## A15 Mo3Al (space group Pm-3n), neutral C interstitial, 32-atom cell
DFT-PBEsol results
largest shift of a host atom: 0.362 Å

## TiSiO4 (space group #65)
DFT-r2SCAN results
calculated smallest direct gap: 1.456 eV

## theta-Al2Cu (space group I4/mcm), (101) surface, 7.5 Å film
WC results
work function: 4.5 eV

## Ga3AlN4 (space group Pmc21)
DFT-PBE results
lattice constant a: 3.195 Å
lattice constant b: 11.06 Å
lattice constant c: 5.194 Å

## Zn2AsBr (space group R3m), (11-20) surface, 8.1 Å film
PBEsol+D3(BJ) results
electron affinity: 3.8 eV

## In3Al5P4As4 (space group #1)
DFT-r2SCAN results
mean electron effective mass: 0.35 m_e

## Pt2Mo-type Ni2Mo (space group #71)
DFT-PBE results
volume: 12 Å³/atom

## WC-type NbN, (11-20)-oriented surface, 4.4 Å film
DFT-PBE results
surface energy: 2.9 J/m2

## ordered Zr0.5Ti0.5Si (space group #26), indium atom occupying a silicon lattice site (In_Si) (next to 2 Si, 3 Ti and 4 Zr), 1 in 16
DFT-PBEsol results
lattice constant a: 3.729 Å
lattice constant b: 5.169 Å
lattice constant c: 6.782 Å
mean distance from the doped site to its 9 nearest neighbours: 2.749 Å
change in volume per atom: 2.079 %

## MgSiAsP (space group #24)
DFT (LDA) results
mean electron effective mass: 0.32 m_e

## NbTaO4 (space group Cm), sheet, 1 layer
DFT (LDA) results
cleavage energy: 0.3 J/m2

## Be4TeO7 (space group #216), gallium atom occupying a beryllium lattice site (Ga_Be), 1 in 16
DFT-PBE results
remark: doubtful
net spin moment of the cell: 0.372 μB
largest spin moment on one atom: 0.026 μB

## D022 Pd3V, (100)-oriented surface, 7.6 Å film
WC results
density of states within about 0.2 eV of the Fermi level: 1.071 states/eV per atom
spin polarisation near the Fermi level: 47.66 %
largest spin moment on one atom: 1.809 μB

## ReMo3Te8 (space group #25), antimony atom occupying a tellurium lattice site (Sb_Te) (site 4 of 4), 12.5% Sb
r2SCAN+rVV10 results
lattice constant a: 3.585 Å
lattice constant b: 13.64 Å
lattice constant c: 6.114 Å
mean distance from the doped site to its 3 nearest neighbours: 2.736 Å
change in volume per atom: -2.702 %

## GeO2 (space group #181)
rigid-ion Morse (force field) results
volume: 17 Å³/atom
measured: GeO2 (P42/mnm): volume 9.22 Å³/atom (diffraction)

## ZrNBr, atomically thin sheet
HSE06@PBE results
calculated widest gap near the Fermi level: 3.145 eV
calculated gap between filled and empty levels: 3.145 eV